Simulation summary

With optB88-vdW, we obtain for MoPt2-type Ni<sub>2</sub>V a near-Fermi-level density of states (DOS, window half-width ≈ 0.2 eV) of 0.868 states/eV per atom and a mean Fermi speed of 3.509 10⁵ m/s.

Calculations on AlSiTa<sub>4</sub> [#97] with DFT-LDA yield a near-Fermi-level density of states (DOS, window half-width ≈ 0.2 eV) of 0.617 states/eV per atom.

With DFT (PBEsol), we obtain for hcp Ru [P63/mmc] (-1.5% uniaxial strain along [0001]) a near-Fermi-level density of states (DOS, window half-width ≈ 0.2 eV) of 0.768 states/eV per atom, a mean Fermi speed of 6.703 10⁵ m/s and a σ<sub>uniaxial</sub> (tensile > 0) of -9.209 GPa.

With DFT-LDA, we obtain for Sc2GeO4 [R-3m] a near-Fermi-level density of states (DOS, window half-width ≈ 0.2 eV) of 0.334 states/eV per atom.

With optB88-vdW, we obtain for HfNbPd4 [Pmmm] a near-Fermi-level density of states (DOS, window half-width ≈ 0.2 eV) of 0.458 states/eV per atom.

With WC, we obtain for GaRhRuZr [#216] a near-Fermi-level density of states (DOS, window half-width ≈ 0.2 eV) of 0.103 states/eV per atom.

In the lab, CoO2Pd (R-3m) shows a plasma energy of 0.285 eV (single crystal, along c, 295 K, polarized reflectance) and a plasma energy of 4.09 eV (single crystal, in the basal plane, Drude fit to the optical conductivity). With DFT (PBEsol), we obtain for delafossite CoO<sub>2</sub>Pd a near-Fermi-level density of states (DOS, window half-width ≈ 0.2 eV) of 0.189 states/eV per atom, a mean Fermi speed of 4.493 10⁵ m/s, an orientationally averaged unscreened plasma frequency of 3.567 eV, a bare in-plane plasma frequency ω<sub>p</sub>,ab of 4.362 eV, a mean ρ<sub>0</sub> × λ over crystal directions of 22.55 10⁻¹⁶ Ω m² and a product of resistivity and electron mean free path in the ab plane of 15.09 10⁻¹⁶ Ω m².

Calculations on BaAuGe3 [I4mm] (on the lattice of BaIrGe3) with vdW-DF-C09 yield a near-Fermi-level density of states (DOS, window half-width ≈ 0.2 eV) of 0.222 states/eV per atom.

With WC, we obtain for CrFeW<sub>2</sub> [#225] (remark: doubtful: the run may have ended in a false, metastable or unconverged electronic or spin state) a near-Fermi-level density of states (DOS, window half-width ≈ 0.2 eV) of 1.539 states/eV per atom.

Calculations on GeYZr [#129] with DFT (PBEsol) yield a near-Fermi-level density of states (DOS, window half-width ≈ 0.2 eV) of 0.899 states/eV per atom, a G<sub>VRH</sub> of 45.88 GPa, a modulus of elasticity (Hill average) of 117.4 GPa, an elastic stiffness coefficient c<sub>11</sub> of 131.2 GPa, an elastic stiffness coefficient c<sub>12</sub> of 77.28 GPa and an elastic stiffness coefficient c<sub>13</sub> of 49.28 GPa.

With r2SCAN+rVV10, we obtain for GaNiRuSi [#47] a near-Fermi-level density of states (DOS, window half-width ≈ 0.2 eV) of 0.496 states/eV per atom and a mean Fermi speed of 4.251 10⁵ m/s.

Calculations on boron antimonide [#166] with r2SCAN+D3(BJ) yield a near-Fermi-level density of states (DOS, window half-width ≈ 0.2 eV) of 0.038 states/eV per atom.

With HSE06 hybrid DFT, we obtain for SiTi<sub>2</sub> [#140] a near-Fermi-level density of states (DOS, window half-width ≈ 0.2 eV) of 0.303 states/eV per atom.

Calculations on Ge<sub>2</sub>Mg<sub>4</sub>PdPt [#187] with optB86b-vdW yield a near-Fermi-level density of states (DOS, window half-width ≈ 0.2 eV) of 0.240 states/eV per atom.

Calculations on AuCu<sub>2</sub>S<sub>4</sub>Sb [#121] (-1% uniaxial strain along [001]) with DFT (PBEsol) yield a near-Fermi-level density of states (DOS, window half-width ≈ 0.2 eV) of 0.237 states/eV per atom, a strain energy E<sub>s</sub> of 0.210 meV/atom and a σ<sub>uniaxial</sub> (tensile > 0) of -0.376 GPa.

Calculations on AgMgY<sub>2</sub> [#123] with DFT (PBEsol) yield a near-Fermi-level density of states (DOS, window half-width ≈ 0.2 eV) of 0.989 states/eV per atom, a mean Fermi speed of 2.509 10⁵ m/s, a G<sub>VRH</sub> of 27.64 GPa, a modulus of elasticity (Hill average) of 70.97 GPa, an elastic stiffness coefficient c<sub>11</sub> of 81.44 GPa and an elastic stiffness coefficient c<sub>12</sub> of 49.97 GPa.

With N12, we obtain for AuBe<sub>2</sub> [#227] a near-Fermi-level density of states (DOS, window half-width ≈ 0.2 eV) of 0.131 states/eV per atom.

Calculations on A15 trivanadium silicide (-0.8% uniaxial strain along [111]) with rMS-RPBEl yield a near-Fermi-level density of states (DOS, window half-width ≈ 0.2 eV) of 1.444 states/eV per atom, a strain energy E<sub>s</sub> of -0.316 meV/atom and a σ<sub>uniaxial</sub> (tensile > 0) of -0.568 GPa.

Calculations on ordered Hf<sub>0.5</sub>Ti<sub>0.5</sub>Au [#99] (at 10 GPa) with r2SCAN meta-GGA yield a near-Fermi-level density of states (DOS, window half-width ≈ 0.2 eV) of 0.460 states/eV per atom and a mean Fermi speed of 4.778 10⁵ m/s.

Calculations on CdHfPd<sub>6</sub> [#123] (on the lattice of HfPd6In) with HSE06 hybrid DFT yield a near-Fermi-level density of states (DOS, window half-width ≈ 0.2 eV) of 0.328 states/eV per atom.

With WC, we obtain for C11b PdTi<sub>2</sub> a near-Fermi-level density of states (DOS, window half-width ≈ 0.2 eV) of 0.619 states/eV per atom and a mean Fermi speed of 4.234 10⁵ m/s.

With HSE06 hybrid DFT, we obtain for CaCuPtSi<sub>2</sub> [#119] a near-Fermi-level density of states (DOS, window half-width ≈ 0.2 eV) of 0.349 states/eV per atom.

Calculations on BaCu2AlS4 [I-42m] with HSE12+SOC yield a near-Fermi-level density of states (DOS, window half-width ≈ 0.2 eV) of 0.358 states/eV per atom.

With rSCAN, we obtain for Ti2MoSb [P4/mmm] a near-Fermi-level density of states (DOS, window half-width ≈ 0.2 eV) of 0.744 states/eV per atom and a mean Fermi speed of 3.419 10⁵ m/s.

Calculations on CSi<sub>3</sub> [#63] with r2SCAN meta-GGA yield a near-Fermi-level density of states (DOS, window half-width ≈ 0.2 eV) of 0.079 states/eV per atom.

Calculations on CoMo<sub>3</sub>Rh<sub>2</sub> [#187] with SCAN yield a near-Fermi-level density of states (DOS, window half-width ≈ 0.2 eV) of 0.935 states/eV per atom, a degree of spin polarisation around E<sub>F</sub> of -5.66 % and a largest on-site spin moment of 1.274 μB.

With r2SCAN-L, we obtain for AlGa<sub>2</sub>Ir<sub>3</sub> [#123] a near-Fermi-level density of states (DOS, window half-width ≈ 0.2 eV) of 0.392 states/eV per atom.

With MS-B86bl, we obtain for IrPdTi<sub>6</sub> [#139] a near-Fermi-level density of states (DOS, window half-width ≈ 0.2 eV) of 1.124 states/eV per atom.

With HSE06 hybrid DFT, we obtain for Mg<sub>2</sub>NiSc<sub>2</sub> [#139] (+2% biaxial strain in the (001) plane, other dimensions held) a near-Fermi-level density of states (DOS, window half-width ≈ 0.2 eV) of 0.405 states/eV per atom.

Calculations on GeIr [#198] with HSE06 hybrid DFT yield a near-Fermi-level density of states (DOS, window half-width ≈ 0.2 eV) of 0.113 states/eV per atom, a G<sub>VRH</sub> of 63.20 GPa, a modulus of elasticity (Hill average) of 174.2 GPa, an elastic stiffness coefficient c<sub>11</sub> of 327.8 GPa, an elastic stiffness coefficient c<sub>12</sub> of 194.4 GPa and an elastic stiffness coefficient c<sub>44</sub> of 60.96 GPa.

Calculations on AlC<sub>2</sub>Mo<sub>4</sub>Zn [#187] with DFT (PBEsol) yield a near-Fermi-level density of states (DOS, window half-width ≈ 0.2 eV) of 0.496 states/eV per atom, a G<sub>VRH</sub> of 120.0 GPa, a modulus of elasticity (Hill average) of 301.1 GPa, an elastic stiffness coefficient c<sub>11</sub> of 356.3 GPa, an elastic stiffness coefficient c<sub>12</sub> of 99.60 GPa and an elastic stiffness coefficient c<sub>13</sub> of 154.3 GPa.

With optB86b-vdW, we obtain for AlPt [#129] a near-Fermi-level density of states (DOS, window half-width ≈ 0.2 eV) of 0.268 states/eV per atom, a mean Fermi speed of 10.16 10⁵ m/s, an orientationally averaged unscreened plasma frequency of 7.366 eV, a bare in-plane plasma frequency ω<sub>p</sub>,ab of 7.428 eV, an unscreened plasma frequency along c of 7.239 eV and a mean ρ<sub>0</sub> × λ over crystal directions of 9.818 10⁻¹⁶ Ω m².